First-principles data

compound & space group & system & method & remark & result & experimental value \\
\hline
trigonal HfV$_{4}$Se$_{10}$ & No. 164 & - & DFT-HSE06 & doubtful: it includes the strain energy of another functional's geometry & formation energy -1.0 eV/atom & - \\
InAlSb2 & P3m1 & -0.75% biaxial strain in the (0001) plane & DFT-PBEsol & without LO-TO splitting & highest zone-center phonon frequency 307 cm-1 & - \\
TiCu2 & P6/mmm & - & rSCAN & - & volume 13 Å³/atom & - \\
K2HgSiS2Se2 & C2 & - & DD-RSH-CAM+SOC & - & calculated smallest direct gap 2.995 eV & - \\
cubic IrCu$_{2}$Al & No. 216 & - & DFT-HSE06 & - & density of states within about 0.2 eV of the Fermi level 0.275 states/eV per atom; mean Fermi velocity 9.173 10⁵ m/s & - \\
orthorhombic Hf$_{2}$ZnGa$_{5}$ & No. 65 & - & PET-OMAD-S (machine-learned potential) & doubtful: the cell and its end members may not have kept one structure & energy of mixing from HfGa3 and HfZn3 in the I4/mmm structure 9.983 meV/atom & - \\
cubic Ti$_{7}$Ge & No. 200 & on the lattice of V7Ge & PET-OMat-S (machine-learned potential) & without LO-TO splitting & highest zone-center phonon frequency 335 cm-1 & - \\
orthorhombic In$_{2}$GaBP$_{4}$ & No. 25 & - & DFT-HSE06 & doubtful: it includes the strain energy of another functional's geometry & formation energy -0.2 eV/atom & - \\
BeCd3S2Te2 & Cm & - & DFT-r2SCAN & without LO-TO splitting & highest zone-center phonon frequency 550 cm-1 & - \\
orthorhombic Ca$_{3}$ZnO$_{4}$ & No. 65 & - & r2SCAN+D3(BJ)-ATM & - & calculated smallest direct gap 3.772 eV & - \\
YAuSi & P-6m2 & - & DFT-PBEsol & - & volume 20 Å³/atom & YAuSi (P63mc): volume 20.03 Å³/atom (diffraction) \\
Mn$_{2}$AlB$_{2}$ MAB phase & - & - & DFT-PBEsol & - & formation energy -0.5 eV/atom & - \\